DFT results

| Crystal | Symmetry | System | Theory | Remark | Result | experiment |
|---|---|---|---|---|---|---|
| ZrTa2 | Fmmm | - | PBE | - | crystal density 12.77 g/cm^3; ⟨d_NN⟩ 2.838 Å; cell length a 3.381 Å; unit cell dimension b 4.805 Å; lattice constant c 14.51 Å; mean bond length between the Ta site and its 14 nearest neighbours 3.118 Å | - |
| AlBP2 | P-6m2 | - | GW (G₀W₀@PBE) | - | calculated E_g 1.15 eV | - |
| Ge2Ga2O5 | P-3m1 | - | rev-vdW-DF2 | - | electron effective mass 0.97 mₑ | - |
| In | Pm-3m | - | PET-MAD-S 1.6 (machine-learned potential) | - | elastic tensor component C11 84.41 GPa; elastic tensor component C12 20.94 GPa; elastic tensor component C44 -1.90 GPa | - |
| Cs6OCl4 | R-3c | - | LDA | - | calculated direct band gap 2.353 eV | - |
| Ba2SnGeTe4 | - | two-dimensional structure | GLLB-SC | - | calculated direct band gap 0.725 eV | - |
| WZrS4 | P-6m2 | under biaxial strain of +1.5% in the (0001) plane | LDA | doubtful: the k-mesh, or the interpolation on it, may be too coarse | average DOS within approximately ±0.2 eV of the Fermi level 0.191 states/eV per atom | - |
| BiSeI | Pnma | - | r²SCAN+rVV10 | - | atomic volume 33.1 Å³/atom | volume = 32.34 Å³/atom (293 K, diffraction) |
| chalcopyrite zinc germanium arsenide | - | uniaxially strained by +1% along [001] | PBE | - | strain averaged over the two transverse directions -0.306 % | - |
| AgAlSSe | R3m | - | LAK | - | harmonic average of the effective mass of holes over crystal directions 0.542 mₑ | - |
| Sn3GeSi2N8 | Pm | under an applied pressure of 4 GPa | PBEsol | - | electron effective mass 0.26 mₑ | - |
| BaZrAl4Ge4 | P2/m | -0.5% biaxial strain in the (001) plane | PBEsol | - | average DOS within approximately ±0.2 eV of the Fermi level 0.424 states/eV per atom | - |
| PdZnAl4 | I422 | under biaxial strain of -1.2% in the (100) plane | PET-OMat-S (machine-learned potential) | - | atomic volume 16.1 Å³/atom | - |
| ordered W0.5Mo0.5N | P-3m1 | strained +2.25% in shear between [1-100] and [0001] | PBE | - | average DOS within approximately ±0.2 eV of the Fermi level 0.434 states/eV per atom; mean carrier speed at the Fermi energy 7.386 10⁵ m/s | - |
| zinc-blende CdTe | F-43m | +0.5% biaxial strain in the (110) plane | PBEsol | - | crystal density 5.793 g/cm^3; ⟨d_NN⟩ 2.815 Å; shortest bond length from Cd to its first coordination sphere 2.815 Å; longest Cd–neighbour distance in the first coordination sphere 2.818 Å; strain perpendicular to the (110) plane -0.468 % | unstrained CdTe (F-43m): density = 5.86 g/cm³ (300 K) |
| PbSnS2 | P21/c | - | LDA | - | formation energy per atom -0.58 eV per atom | - |
| ordered Ga0.375Al0.625N | Pm | - | r2SCAN | - | static dielectric constant 8.8 | - |
| ordered In0.75Sc0.25N | Pm | - | WC | - | calculated direct band gap 0.655 eV | - |
| luzonite-type Ga0.75Al0.25As | - | - | HSE06+D3(BJ)-ATM | - | calculated E_g 1.64 eV | Ga0.75Al0.25As (alloy, F-43m): band gap = 1.81 eV (film, 300 K, direct, reflectivity) |
| Ruddlesden–Popper Li2SrNb2O7 | I4/mmm | under biaxial strain of +2% in the (001) plane | PBEsol | - | calculated E_g 1.57 eV | - |
| wurtzite zinc sulfide | P63mc | under biaxial strain of -0.8% in the (0001) plane | HSE06@PBE | - | calculated direct band gap 3.474 eV | unstrained ZnS (2H, P63mc): band gap = 3.91 eV (2 K, gap at Gamma) |
| Janus SnSSe | P3m1 | - | r²SCAN+D3(BJ)-ATM | - | bulk elastic modulus 32 GPa | - |
| ordered CdSe0.75Te0.25 | Cm | strained +2.25% in shear between [010] and [100] | PBEsol | - | strain energy per atom 0.515 meV/atom; shear stress 0.247 GPa | - |
| Nb2O2F3 | C2/c | +3% biaxial strain in the (001) plane | r2SCAN | - | calculated E_g 0.00 eV | - |